Task: estimate the B3LYP result for 2H-SnS2 (P-3m1) (-1.5% biaxial strain in the (0001) plane) (remark: doubtful: the step to a band edge, which was taken from another method's bands, may not hold here).
Answer: calculated band gap 2.53 eV
When unstrained SnS2 (2H, P-3m1) is measured, the band gap is 2.2 eV (indirect).

Task: estimate the LDA result for rhombohedral MoSeTe (R3m).
Answer: calculated band gap 0.58 eV

Task: estimate the PBE result for gamma-TiCu (P4/nmm) (-3.6% biaxial strain in the (110) plane, other dimensions held).
Answer: calculated band gap 0.00 eV

Q: What does PBE give for zinc blende AlP (F-43m)?
A: The calculated band gap is 1.63 eV.
Experiment gives it a band gap of 2.43 eV (zinc blende, 298 K).

Q: What does HSE06@PBE give for rhombohedral ordered Cd<sub>0.5</sub>Zn<sub>0.5</sub>Te (R3m)?
A: The calculated band gap is 1.55 eV.

Q: What does PBEsol give for Cu3Au-type TiPt<sub>3</sub>?
A: The calculated band gap is 0.00 eV.

Task: estimate the GW (G0W0 from PBE) result for 2H-AlN (at 1.5 GPa).
Answer: calculated band gap 5.72 eV
Measurements on AlN (2H, P63mc) at ambient pressure find a band gap of 6.05 eV (direct).

Task: estimate the LDA+SOC result for orthorhombic MoAg (Pmma).
Answer: calculated band gap 0.00 eV

Task: estimate the HSE06@PBE result for stishovite (SiO<sub>2</sub>) (P4<sub>2</sub>/mnm) (at 16 GPa).
Answer: calculated band gap 8.39 eV
In the lab, SiO2 (P42/mnm) at ambient pressure shows an optical gap of 8.75 eV (single crystal, 290 K, optical absorption threshold).

Q: What does RPBE give for zinc blende InP (+0.75% biaxial strain in the (001) plane)?
A: The calculated band gap is 0.33 eV.
When unstrained InP (F-43m) is measured, the band gap is 1.35 eV (300 K).

Task: estimate the PBE result for B1 CaO.
Answer: calculated band gap 3.66 eV
When it is measured, the band gap is 7.0 eV.

Task: estimate the PBE0@PBE result for c-BN.
Answer: calculated band gap 6.51 eV
In the lab, it shows a band gap of 6.4 eV (cubic).

Q: What does PBEsol+D3(BJ) give for rhombohedral ZnSiN<sub>2</sub> (R3m) (+1.5% biaxial strain in the (11-20) plane)?
A: The calculated band gap is 0.54 eV.

Q: What does HSE06 give for GeSiC2 (P-6m2)?
A: The calculated band gap is 2.09 eV.

Task: estimate the HSE06 result for trigonal SrCd<sub>2</sub>As<sub>2</sub> (P-3m1) (on the lattice of BaCd2As2).
Answer: calculated band gap 0.77 eV

Q: What does HSE06 give for trigonal ordered In<sub>0.5</sub>Al<sub>0.5</sub>P (P3m1)?
A: The calculated band gap is 2.18 eV.
In the lab, In0.5Al0.5P (alloy, F-43m) shows a smallest direct gap of 2.61 eV (film, 6e+17 carriers per cm³, p-type cladding layer in laser structure, photoreflectance).

Task: estimate the r2SCAN result for KAlSi (F-43m).
Answer: calculated band gap 0.56 eV

Task: estimate the GW (G0W0 from PBE) result for cubic SrSe (Fm-3m) (on the lattice of CaSe).
Answer: calculated band gap 2.89 eV
Measurements on unstrained SrSe (NaCl type, Fm-3m) find a band gap of 3.81 eV (single crystal, 2 K, indirect, X conduction band to Gamma valence band).

Q: What does r2SCAN give for cubic SrCd (Pm-3m) (+2.25% shear strain between [001] and [110])?
A: The calculated band gap is 0.00 eV.

Task: estimate the GW (G0W0 from PBE) result for zinc blende ZnS (F-43m) (at 10 GPa).
Answer: calculated band gap 3.84 eV
Experiment gives ZnS (β, F-43m) at ambient pressure a band gap of 3.54 eV (300 K).

Q: What does HSE06 give for rhombohedral ordered In<sub>0.5</sub>Ga<sub>0.5</sub>N (R3m) (+0.5% uniaxial strain along [0001])?
A: The calculated band gap is 1.27 eV.
In experiments on In0.5Ga0.5N (alloy, wurtzite, P63mc), the band gap is 1.75 eV (film, 295 K, optical absorption).

Q: What does LDA give for rhombohedral CaCdC<sub>2</sub>O<sub>6</sub> (R-3) (on the lattice of CaMgC2O6)?
A: The calculated band gap is 3.91 eV.

Task: estimate the HSEsol result for rhombohedral Ga<sub>2</sub>S<sub>3</sub> (R-3c).
Answer: calculated band gap 1.59 eV
When Ga2S3 (Cc) is measured, the band gap is 3.2 eV.

Q: What does PBEsol give for trigonal TaHf<sub>2</sub>C<sub>3</sub> (P-3m1)?
A: The calculated band gap is 0.00 eV.

Task: estimate the PBE result for D022 VAl<sub>3</sub> (+1% biaxial strain in the (001) plane).
Answer: calculated band gap 0.00 eV

Q: What does TPSS give for tetragonal OsSe<sub>2</sub> (P4<sub>2</sub>/mnm)?
A: The calculated band gap is 0.00 eV.

Task: estimate the optB86b-vdW result for tetragonal Li<sub>2</sub>CN<sub>2</sub> (I4/mmm).
Answer: calculated band gap 3.62 eV

Q: What does HSE06 give for CsCl-type CsI (Pm-3m)?
A: The calculated band gap is 4.91 eV.
As measured, it has a band gap of 6.3 eV (B2 (CsCl-type)).

Q: What does optB86b-vdW give for rock-salt YAs (Fm-3m) (-4.5% biaxial strain in the (001) plane, other dimensions held)?
A: The calculated band gap is 0.00 eV.

Q: What does HSE06@PBE give for tetragonal BAsO<sub>4</sub> (I-4) (on the lattice of BPO4)?
A: The calculated band gap is 6.61 eV.

Q: What does HSE06@PBE give for tetragonal rutile SnO<sub>2</sub> (+4.5% biaxial strain in the (001) plane, other dimensions held)?
A: The calculated band gap is 1.95 eV.
Experimentally, unstrained SnO2 (rutile, P42/mnm) has a band gap of 3.5 eV.

Q: What does PBEsol give for rhombohedral perovskite LaAlO<sub>3</sub> (at 4 GPa)?
A: The calculated band gap is 3.92 eV.
Experimentally, LaAlO3 (perovskite, R-3c) at ambient pressure has a band gap of 5.6 eV.